According to r²SCAN, RbNiSO4 [P2_1, no. 4] has a magnetic moment per atom of 0.14 Bohr magnetons per atom. At the MACE-MPA-0 (machine-learned potential) level, Sc2BaSnO6 [R3, no. 146] (remark: without LO-TO splitting) shows a top zone-centre optical mode of 640 1/cm. According to r²SCAN, Ir4CoCu4Al7 [Cmm2, no. 35] ((100) in-plane biaxial strain of -2.25%) (remark: doubtful) has a strain energy of 16.86 meV per atom and an average in-plane stress (tensile positive) of -9.236 GPa. According to MACE-MPA-0 (machine-learned potential), SnGe6Si3 [Cm, no. 8] (+1.2% [100] uniaxial strain) has a strain energy of 1.153 meV per atom and a stress along the uniaxial loading direction (positive for tension) of 1.310 GPa. At the GGA-PBEsol level, PtCu3Al6 [Pm] shows a formation energy of -0.39 eV atom⁻¹. According to r2SCAN+D3(BJ), W3ReS4Se4 [P3m1, no. 156] ((0001) in-plane biaxial strain of -2%) has an atomic volume of 18.6 Å³ per atom. According to GGA-PBEsol, HfWO5 [Pmma, no. 51] (pressure: 10 GPa) has an atomic volume of 12.0 Å³ per atom. According to GGA-PBEsol, VPtS4 [P2/m, no. 10] (pressure: 6 GPa) has an atomic volume of 15.9 Å³ per atom. According to WC, ZnCd5Te6 [P31m] (+2% biaxial strain in the (0001) plane) has an atomic volume of 33.4 Å³ per atom. At the rVV10 level, SnZnO2 [P2_1/m, no. 11] shows a formation energy of -1.33 eV atom⁻¹. As measured, CoPd (phase not stated) has an ordered moment of 1.97 μB (for Co, neutron diffraction). At the r²SCAN level, L10 CoPd shows a N(E) within ~0.2 eV of EF of 0.802 states/eV per atom, an average Fermi velocity of 4.317 10⁵ m/s, a DOS spin polarization near EF of -66.85 % and a largest atomic spin magnetic moment of 2.144 Bohr magnetons. According to GGA-PBE, CuZnO2 [P3m1, no. 156] has a formation energy of -0.86 eV atom⁻¹. According to GGA-PBE, a sheet of PtSe2 has a VBM depth below vacuum of 5.78 eV. According to GGA-PBEsol, Al3As2Sb [Imm2, no. 44] has a conduction-band effective mass of 0.32 m₀. According to LDA, NbMo [I41/amd] has a density of 9.822 g/cm³, an average distance from each atom to its closest neighbor of 2.747 Å, a length of lattice vector a of 6.346 Å and a unit-cell edge length c of 6.342 Å. At the GGA-PBE level, RhCu2Al6 [C2/m, no. 12] (+1% [100] uniaxial strain) (remark: doubtful) shows a N(E) within ~0.2 eV of EF of 0.278 states/eV per atom. At the GFN1-xTB (tight binding) level, HfTi5C3N3 [Pm, no. 6] (shear strain of +4.5% between the [001] and [010] directions) shows a strain energy of 7.216 meV per atom and a stress in shear of 5.219 GPa. At the GFN1-xTB (tight binding) level, SnSi2Ge3 [C222, no. 21] ((001) in-plane biaxial strain of +2%) shows an atomic volume of 24.8 Å³ per atom. At the LDA level, SrNbSbS6 [P312, no. 149] (+1.5% [0001] uniaxial strain) shows a mean strain normal to the load axis of -0.308 %. According to GGA-PBE, TaTiRu2 [P4/mmm] (+1.5% biaxial strain in the (100) plane) has a calculated band gap of 0.00 eV. According to MACE-MPA-0+D3(BJ) (machine-learned potential), GeSiS4 [I-4, no. 82] has a polycrystalline shear modulus in the Voigt-Reuss-Hill approximation of 20.45 GPa, a Young's modulus E in the Hill approximation of 50.47 GPa, an elastic constant C11 of 56.07 GPa, an elastic constant C12 of 5.53 GPa, an elastic constant C13 of 28.71 GPa and an elastic constant C33 of 55.99 GPa. According to GFN1-xTB (tight binding), NbWS2Se2 [P-6m2, no. 187] ((0001) in-plane biaxial strain of -1%) has a calculated band gap of 0.00 eV. According to HSE06@PBE, InGa3Al2As6 [P3m1, no. 156] has a calculated smallest valence-to-conduction band gap at the same k-point of 0.982 eV. In the lab, unstrained TiAg (P4/mmm) shows a volume of 17.17 Å³/atom (diffraction). According to MACE-MPA-0 (machine-learned potential), B11 TiAg [P4/nmm] (-0.8% biaxial strain in the (110) plane) has an atomic volume of 17.5 Å³ per atom.